K2NiF4-type barium orthostannate, Si atom occupying a Sn lattice site (Si$_\text{Sn}$), sublattice concentration 1/5 by HSE06 hybrid DFT -> length of lattice vector a 4.088 angstrom, lattice parameter c 13.24 angstrom, average of the 6 shortest interatomic distances from the doping site 1.860 angstrom, change in cell volume per atom -3.244 %
W$_3$GaAl$_3$Ge$_2$ [C2], Cd atom occupying an Al lattice site (Cd$_\text{Al}$) (next to 3 Ga, 2 Ge and 5 W), sublattice concentration 1/9 by r2SCAN meta-GGA -> length of lattice vector a 4.860 angstrom, lattice parameter b 8.413 angstrom, lattice parameter c 6.697 angstrom, average of the 10 shortest interatomic distances from the doping site 2.798 angstrom, change in cell volume per atom 1.680 %
AgCuZnSiTe4 [I-4], Ge substituting for Si, 1 in 4 by r2SCAN meta-GGA -> length of lattice vector a 6.090 angstrom, lattice parameter c 12.24 angstrom, average of the 4 shortest interatomic distances from the doping site 2.637 angstrom, change in cell volume per atom 0.611 %
BaSrSe2O8 [R-3], N-on-O substitution (NO) (3-fold site), 1 out of 32 by HSE06 hybrid DFT -> length of lattice vector a 5.420 angstrom, lattice parameter c 22.90 angstrom, mean nearest-neighbor distance d$_{NN}$ of the dopant site 1.737 angstrom, change in cell volume per atom -1.019 %
lanthanum ferrite (LaFeO$_3$) [R$\bar{3}$c] by DFT (PBEsol) -> length of lattice vector a 5.432 angstrom, lattice parameter c 13.09 angstrom, crystal density 7.229 g/cm³, nearest-neighbor distance averaged over all atoms 2.034 angstrom, smallest interatomic separation 1.927 angstrom [experiment: LaFeO3 (orthorhombic, Pnma): density = 6.63 g/cm³]
LaIr4Zn8 [C2/m], Hg substituting for Zn (next to 4 Ir and 6 Zn), 1 in 16 by r2SCAN meta-GGA -> length of lattice vector a 10.27 angstrom, lattice parameter b 8.747 angstrom, lattice parameter c 5.600 angstrom, average of the 10 shortest interatomic distances from the doping site 2.828 angstrom, change in cell volume per atom 2.001 %
Si$_6$C [R3m], Al atom occupying a C lattice site (Al$_\text{C}$) (site 1 of 2), sublattice concentration 1/8 by r2SCAN meta-GGA -> length of lattice vector a 3.673 angstrom, lattice parameter c 63.63 angstrom, average of the 4 shortest interatomic distances from the doping site 2.411 angstrom, change in cell volume per atom 2.288 %
strontium selenite (SrSeO$_3$) [Pnma], Sb atom occupying a Se lattice site (Sb$_\text{Se}$), Sb doping level: 25% by r2SCAN meta-GGA -> length of lattice vector a 12.86 angstrom, lattice parameter b 5.703 angstrom, lattice parameter c 4.259 angstrom, average of the 3 shortest interatomic distances from the doping site 1.967 angstrom, change in cell volume per atom 1.961 %
Ca$_2$Au$_3$Zn$_4$Sn [C222], Ni atom occupying an Au lattice site (Ni$_\text{Au}$) (8-fold site), sublattice concentration 1/9 by r2SCAN meta-GGA -> length of lattice vector a 5.949 angstrom, lattice parameter b 5.961 angstrom, lattice parameter c 11.33 angstrom, average of the 8 shortest interatomic distances from the doping site 2.695 angstrom, change in cell volume per atom -1.895 %
CaRhZn [C2/m] by r2SCAN meta-GGA -> length of lattice vector a 9.175 angstrom, lattice parameter b 5.254 angstrom, lattice parameter c 5.670 angstrom
Cd$_4$Hg$_2$S$_5$Te [C222] by r2SCAN meta-GGA -> length of lattice vector a 6.027 angstrom, lattice parameter b 17.89 angstrom, lattice parameter c 6.022 angstrom
scheelite-type UGeO$_4$ by DFT (PBEsol) -> length of lattice vector a 5.088 angstrom, lattice parameter c 10.98 angstrom, crystal density 8.754 g/cm³, nearest-neighbor distance averaged over all atoms 1.873 angstrom, smallest interatomic separation 1.786 angstrom [experiment: a = 5.084, c = 11.226 Å (diffraction)]
CdZnO$_2$ [I$\bar{4}$2d], Al atom occupying a Zn lattice site (Al$_\text{Zn}$), sublattice concentration 1/8 by r2SCAN meta-GGA -> length of lattice vector a 4.888 angstrom, lattice parameter c 9.189 angstrom, average of the 4 shortest interatomic distances from the doping site 1.786 angstrom, change in cell volume per atom -0.756 %
Si$_5$C [P2/m], Ga atom occupying a Si lattice site (Ga$_\text{Si}$) (site 3 of 5), sublattice concentration 1/20 by r2SCAN meta-GGA -> length of lattice vector a 6.318 angstrom, lattice parameter b 3.547 angstrom, lattice parameter c 8.855 angstrom, average of the 4 shortest interatomic distances from the doping site 2.360 angstrom, change in cell volume per atom -0.032 %
W$_2$Mo$_2$S$_5$Te$_3$ [P3m1], Nb atom occupying a W lattice site (Nb$_\text{W}$) (next to 6 S), sublattice concentration 1/6 by r²SCAN+rVV10 -> length of lattice vector a 3.320 angstrom, lattice parameter c 25.94 angstrom, average of the 6 shortest interatomic distances from the doping site 2.481 angstrom, change in cell volume per atom 0.417 %
MgZrPd [P31m] by r2SCAN meta-GGA -> length of lattice vector a 7.388 angstrom, lattice parameter c 3.613 angstrom
CdZn$_3$S$_2$Se$_2$ [Pm] by HSE06 hybrid DFT -> length of lattice vector a 6.556 angstrom, lattice parameter b 4.000 angstrom, lattice parameter c 6.979 angstrom
Ga$_7$As$_2$Sb$_5$ [I$\bar{4}$m2] by r2SCAN meta-GGA -> length of lattice vector a 4.252 angstrom, lattice parameter c 41.85 angstrom
CdHg$_3$Te$_4$ [Pmn2$_1$], Sb atom occupying a Hg lattice site (Sb$_\text{Hg}$) (site 2 of 2), sublattice concentration 1/12 by r2SCAN meta-GGA -> length of lattice vector a 9.329 angstrom, lattice parameter b 8.120 angstrom, lattice parameter c 7.563 angstrom, average of the 4 shortest interatomic distances from the doping site 3.047 angstrom, change in cell volume per atom 0.899 %
Cs$_2$NaTiF$_6$ [Fm$\bar{3}$m] by r2SCAN meta-GGA -> length of lattice vector a 8.757 angstrom, crystal density 4.458 g/cm³, nearest-neighbor distance averaged over all atoms 2.252 angstrom, smallest interatomic separation 1.990 angstrom
Pd$_2$P [Cmc2$_1$], Te atom occupying a P lattice site (Te$_\text{P}$) (9-fold site), Te doping level: 25% by DFT (PBEsol) -> length of lattice vector a 3.153 angstrom, lattice parameter b 17.38 angstrom, lattice parameter c 6.559 angstrom, average of the 9 shortest interatomic distances from the doping site 2.784 angstrom, change in cell volume per atom 5.419 %
GeBiTe$_3$ [C2/m] by DFT (PBEsol) -> length of lattice vector a 23.48 angstrom, lattice parameter b 4.180 angstrom, lattice parameter c 6.109 angstrom, crystal density 7.362 g/cm³, nearest-neighbor distance averaged over all atoms 2.968 angstrom, ∠(a, c) of the conventional cell 90.40 deg
Ta$_9$Pd$_{26}$Si [I4/mmm] by r2SCAN meta-GGA -> length of lattice vector a 11.68 angstrom, lattice parameter c 7.999 angstrom
Mg3Hf2 [R-3m] by r2SCAN meta-GGA -> length of lattice vector a 3.195 angstrom, lattice parameter c 38.44 angstrom, crystal density 6.303 g/cm³, nearest-neighbor distance averaged over all atoms 3.114 angstrom, smallest interatomic separation 3.016 angstrom